Calculated properties

## ordered ZrS1.5Se0.5, freestanding sheet, both in-plane lattice constants changed by +1.6%
LDA (VWN) results
calculated band gap: 0.9 eV

## AlB2-type zirconium diboride
PW91 results
density of states within about 0.2 eV of the Fermi level: 0.105 states/eV per atom

## Al2GaInO6 (space group #146), -1% uniaxial strain parallel to [0001]
RPBE results
volume: 10 Å³ per atom

## O6PbSrTi2 (space group #38), in the BaSrTi2O6 lattice
SevenNet-l3i5 (machine-learned potential) results
lowest optical phonon at the zone centre (negative if imaginary): 24.10 cm⁻¹

## AlGaO3 (space group #148), -0.8% (0001) biaxial strain
PET-MAD-S 1.6+D3(BJ) (machine-learned potential) results
remark: without LO-TO splitting
top optical phonon: 737 cm⁻¹

## AgMnO2 (space group #63), +3% (001) biaxial strain
GGA-PBEsol results
net moment: 1.0 μB per atom

## Zr3Si3N8 (space group P-6)
optB88-vdW results
mean electron mass: 0.47 electron masses

## Al2Re (space group #164)
RPBE results
volume: 15 Å³ per atom

## NiAs-type titanium(II) sulfide
vdW-DF-C09 results
density of states within about 0.2 eV of the Fermi level: 0.543 states/eV per atom

## Cd2HgTe3 (space group #156)
PET-MAD-S 1.6 (machine-learned potential) results
shear modulus (Hill average): 8.73 GPa
Young's modulus (Hill average): 24.32 GPa
elastic constant C11: 54.47 GPa
elastic constant C12: 31.31 GPa
elastic constant C13: 26.96 GPa
elastic constant C33: 59.37 GPa

## CoPtCu2 (space group P4mm)
SCAN results
density of states within about 0.2 eV of the Fermi level: 0.520 states/eV per atom
mean Fermi velocity: 4.374 10⁵ m/s
spin polarisation near the Fermi level: -36.61 %
largest spin moment on one atom: 1.984 μB

## rhombohedral potassium niobium oxide
GGA-PBEsol results
mean electron mass: 0.65 electron masses

## diruthenium phosphide (space group #62), under biaxial strain of +1% in the (001) plane, other dimensions fixed
r²SCAN results
density of states within about 0.4 eV of the Fermi level: 0.852 states/eV per atom

## C8Ta7Zr (space group #139)
WC results
remark: doubtful: it includes the strain energy of another functional's geometry
energy of formation: -0.8 eV per atom

## Cu6GaPb (space group Pmm2), -2% uniaxial strain along [100]
GGA-PBEsol results
volume: 14 Å³ per atom

## diphosphorus triselenide (space group #14), +1.2% uniaxial strain parallel to [100]
PBE+D3(BJ) results
lattice constant a: 5.566 Å
lattice constant b: 13.23 Å
lattice constant c: 8.257 Å
density: 4.025 g/cm³
mean distance to the nearest neighbour: 2.304 Å
shortest distance from P to its first shell of neighbours: 2.294 Å

## HgAl2S4 (space group I-4)
GGA-PBEsol results
mean electron mass: 0.24 electron masses

## ordered Sn0.3Si0.7 (space group #160)
revTPSS results
remark: doubtful: the gap is so narrow that the bands may be crossed or inverted
calculated smallest direct gap: 0.192 eV

## WSeTe (space group P-3m1), +2% biaxial strain in the (0001) plane
rev-vdW-DF2 results
lowest optical phonon at the zone centre (negative if imaginary): 22.09 cm⁻¹

## O8Sn7Zn (space group #25), -0.5% (001) biaxial strain
PBE+D3(BJ) results
hole mass (harmonic mean over directions): 1.923 m_e
energy relative to the unstrained cell: 0.528 meV/atom
mean in-plane stress, positive in tension: -0.801 GPa

## Al2O6SrZr (space group #121)
SevenNet-l3i5 (machine-learned potential) results
volume: 10 Å³ per atom

## hexagonal zinc sulphide
PET-OMAD-S (machine-learned potential) results
elastic constant C44: 29.40 GPa
lab value: C44 = 28.6 GPa

## CsInS3 (space group #14)
PET-OMat-S+D3(BJ) (machine-learned potential) results
volume: 32 Å³ per atom

## Al3As2P (space group P3m1)
PBEsol0 results
calculated band gap: 2.8 eV